Calculated properties

tetragonal GeSiO4 (No. 113), (001) slab, thickness t = 5.6 Å by HSE06@PBE -> theoretical direct band gap 5.200 eV
monoclinic ZrNbNO3 (No. 4), (100) slab, thickness t = 10.0 Å by WC -> theoretical direct band gap 2.579 eV
M'-ytterbium orthotantalate by r2SCAN (remark: 4f levels left out) -> theoretical direct band gap 4.927 eV
tetragonal MgHgTe2 (No. 122), (110) slab, thickness t = 13.7 Å by HSE06 -> theoretical direct band gap 2.013 eV
rhombohedral SrHgO2 (No. 166), (11-20) slab, thickness t = 11.5 Å by HSE06 -> theoretical direct band gap 3.791 eV
monoclinic InAlCl6 (No. 5), 2D slab, 3-layer slab by rVV10 -> theoretical direct band gap 3.539 eV
monoclinic Cu2HgSiSSe3 (No. 8) by HISS -> theoretical direct band gap 1.565 eV
orthorhombic Cd3HgO4 (No. 31), (110) slab, thickness t = 9.6 Å by PBEsol -> theoretical direct band gap 0.533 eV
monoclinic Ga2BP3 (No. 8), (010) slab, thickness t = 16.3 Å by HISS -> theoretical direct band gap 1.823 eV
monoclinic WMo2S3Te3 (No. 8) by r2SCAN+rVV10 -> theoretical direct band gap 0.954 eV
Ba2Cu2Cd2S5 (C2/m) by HISS+SOC -> theoretical direct band gap 2.668 eV; vs measured: band gap = 2.21 eV (UV-vis diffuse reflectance)
Ba4CaTe5, (11-20) thin film, ~10 Å slab cut parallel to the {110} planes of the cubic parent structure by HISS -> theoretical direct band gap 2.620 eV
tetragonal potassium monouranate (K2UO4) (No. 139), (001) slab, thickness t = 6.6 Å by HSE06 -> theoretical direct band gap 4.164 eV
MgZn2N2 (P-3m1), (10-11) surface, 12.8 Å film by r2SCAN -> theoretical direct band gap 0.604 eV
monoclinic BaWN3 (No. 12) by HSE06 -> theoretical direct band gap 2.197 eV
monoclinic barium metatantalate (BaTa2O6) (No. 12), (010) slab, thickness t = 7.8 Å by HISS+SOC -> theoretical direct band gap 6.044 eV; vs measured: bulk BaTa2O6 (tetragonal, P4/mbm): band gap = 3.8 eV
rhombohedral In2Ga3AsSb4 (No. 160), (11-20) slab, thickness t = 8.8 Å by HSEsol -> theoretical direct band gap 1.408 eV
rhombohedral Ga2AlBAs4 (No. 160), (11-20) slab, thickness t = 5.8 Å by PBEsol -> theoretical direct band gap 0.170 eV
rhombohedral Sc6TeO12 (No. 148), (11-20) slab, thickness t = 9.2 Å by TM (remark: doubtful: the result may have an error that comes from the set-up or the analysis) -> theoretical direct band gap 1.885 eV
CdHgTe2, (001) film, about 12 Å thick (on the ordered crystal's own axes), with Se for the outermost Te by HSE12s -> theoretical direct band gap 1.349 eV
CaZn2Bi2 (P-3m1), (10-11) surface, 7.0 Å film by vdW-DF3-opt1 -> theoretical direct band gap 0.376 eV
monoclinic AsSeCl (No. 11), 2D slab, 2-layer slab by HSEsol -> theoretical direct band gap 1.708 eV
NaCl-type lithium iodide, (110) slab, thickness t = 4.2 Å by sX-LDA -> theoretical direct band gap 4.377 eV; vs measured: bulk LiI (Fm-3m): band gap = 5.9 eV
MgZn2F6 (P-31m) by HSE06 -> theoretical direct band gap 7.371 eV, hole effective mass m_h* harmonically averaged over directions 2.010 m₀
trigonal dilithium hexafluorozirconate, (11-20) slab, thickness t = 10.0 Å by HSE06 -> theoretical direct band gap 8.077 eV
BiSBr (P21/m), sheet, 2 layers by HSE06+D3 -> theoretical direct band gap 2.795 eV; vs measured: BiSBr (Pnma): smallest direct gap = 1.97 eV (nanostructure, diffuse reflectance)
monoclinic ZnPSeS2 (No. 12) by LDA -> theoretical direct band gap 1.935 eV
InTaO4 (Cmmm), (100) surface, 13.5 Å film by HSE06 -> theoretical direct band gap 2.347 eV
tetragonal TaAsO5 (No. 85) by HSE06 -> theoretical direct band gap 5.917 eV
cubic dicalcium nitride hydride (Ca2NH) (No. 227), (001) slab, thickness t = 12.5 Å by HSE12s -> theoretical direct band gap 2.262 eV
rhombohedral BaSrNCl (No. 160), (11-20) slab, thickness t = 7.9 Å by HSE06 -> theoretical direct band gap 1.614 eV
monoclinic Sr2ScNbO6 (No. 14) by HSE06 -> theoretical direct band gap 4.661 eV